Computed values

B2 LuPd; DFT (PBE); cell volume per atom: 20.5 A^3/atom [experiment: volume = 20.04 Å³/atom (diffraction)]
marcasite-type FeSe2 (Pnnm); RPBE; cell volume per atom: 17.1 A^3/atom [experiment: volume = 16.51 Å³/atom (148 K, diffraction)]
La₂ZrS₅ (#62); vdW-DF3-opt2; unit cell dimension a: 11.381 angstrom; unit-cell edge length b: 8.227 angstrom; c: 7.357 angstrom [experiment: a = 11.478, b = 8.201, c = 7.38 Å (100 K, diffraction, on the paper's own axes)]
xenotime TmPO₄; revPBE (remark: without LO-TO splitting); highest-frequency Γ mode without LO–TO splitting: 1005 cm-1 [experiment: highest zone-centre phonon = 1065 cm⁻¹ (single crystal, 295 K, polarised Raman scattering)]
LiBa₄Ta₃O₁₂ (#186); HSEsol; cell volume per atom: 13.5 A^3/atom [experiment: volume = 13.91 Å³/atom (diffraction)]
cubic BaSnO3 (Pm-3m); DFT (PBEsol); calculated direct band gap: 1.34 eV [experiment: smallest direct gap = 3.57 eV (cubic perovskite, single crystal, 300 K, STEM-EELS)]
C15 NbCr₂; rev-vdW-DF2; unit cell dimension a: 6.906 angstrom [experiment: a = 6.98 Å (C15)]
zinc-blende HgTe; HSE06+D3; effective isotropic shear modulus μ: 14.9 GPa; Young's modulus of a randomly oriented polycrystal: 40.5 GPa; ν (polycrystalline): 0.359; elastic tensor component C11: 58.9 GPa; elastic tensor component C12: 42.5 GPa; elastic tensor component C13: 42.5 GPa [experiment: shear modulus = 14.7 GPa, Young's modulus = 39.4 GPa (290 K, Hill average from single-crystal stiffnesses), Poisson's ratio = 0.344 (isotropic average of measured elastic constants), C11 = 53.6 GPa (cubic), C12 = 38.1 GPa (zincblende, 290 K)]
Na₂In₂GeS₆ (#9); BEEF-vdW; E_f: -0.79 eV per atom
zinc-blende BP; DFT (PBE); elastic tensor component C33: 339 GPa; elastic tensor component C44: 184 GPa; elastic tensor component C66: 184 GPa [experiment: C44 = 160 GPa (zincblende, 298 K, Brillouin scattering)]
hcp Cd; revPBE+D3; longitudinal sound speed: 3.15 km/s; transverse speed of sound: 1.61 km/s; Debye temperature (ΘD): 193 K [experiment: longitudinal speed of sound = 2780 m/s (293 K), transverse speed of sound = 1.5 km/s (polycrystal, 293 K), Debye temperature = 168 K (calorimetric, heat capacity Debye fit)]
ZrI₃ (#59); BEEF-vdW; cell volume per atom: 44.4 A^3/atom [experiment: ZrI3 (P63/mcm): volume = 37.78 Å³/atom (diffraction)]
wolframite-type MgWO₄ (#13); DFT (PBEsol) (remark: without LO-TO splitting); highest-frequency Γ mode without LO–TO splitting: 902 cm-1 [experiment: highest zone-centre phonon = 916.8 cm⁻¹ (wolframite, 298 K, highest Raman-active mode, Ag; infrared modes not listed, Raman spectroscopy)]
cubic SiP₂O₇ (#205); revPBE+D3; cell volume per atom: 11.3 A^3/atom [experiment: SiP2O7 (P21/c): volume = 11.01 Å³/atom (diffraction)]
green phase BaSm₂CuO₅; DFT (PBEsol) (remark: in its own antiferromagnetic order; 4f moments left out); net magnetization: 0.00 Bohr magnetons per atom
wurtzite-stannite Cu₂CdGeS₄; DFT (PBEsol); unit cell dimension a: 7.634 angstrom; unit-cell edge length b: 6.493 angstrom; c: 6.245 angstrom [experiment: a = 7.702, b = 6.549, c = 6.293 Å (orthorhombic wurtzite-like, diffraction, on the paper's own axes)]
tetragonal Mo₂N; PBE+U; unit cell dimension a: 4.654 angstrom; c: 7.951 angstrom [experiment: a = 4.204 Å (β, tetragonal)]
Cs₂AgVS₄ (#70); HSE06+D3; E_f: -1.08 eV per atom
delta-NbNi₃; BEEF-vdW; unit cell dimension a: 4.276 angstrom; unit-cell edge length b: 5.144 angstrom; c: 4.577 angstrom [experiment: a = 4.25, b = 5.11, c = 4.54 Å (diffraction, on the paper's own axes)]
MgAl2O4 spinel (Fd-3m); RPBE (remark: the highest polar mode's); zone-centre transverse optical phonon frequency: 629 cm-1
Sr2YTaO6 (P21/c); PBE+D3 (remark: of the electrons alone, at long wavelengths); optical refractive index: 2.09; birefringence Δn: 0.0120
SrO₂ (#139); r²SCAN+D3; E_f: -2.15 eV per atom [experiment: formation enthalpy = -640 kJ/mol (298 K)]
AlB2-type HfB2 (P6/mmm); BEEF-vdW; elastic tensor component C33: 454 GPa; elastic tensor component C44: 266 GPa; elastic tensor component C66: 267 GPa
double perovskite Ba₂CoWO₆; revPBE+D3; E_f: -2.28 eV per atom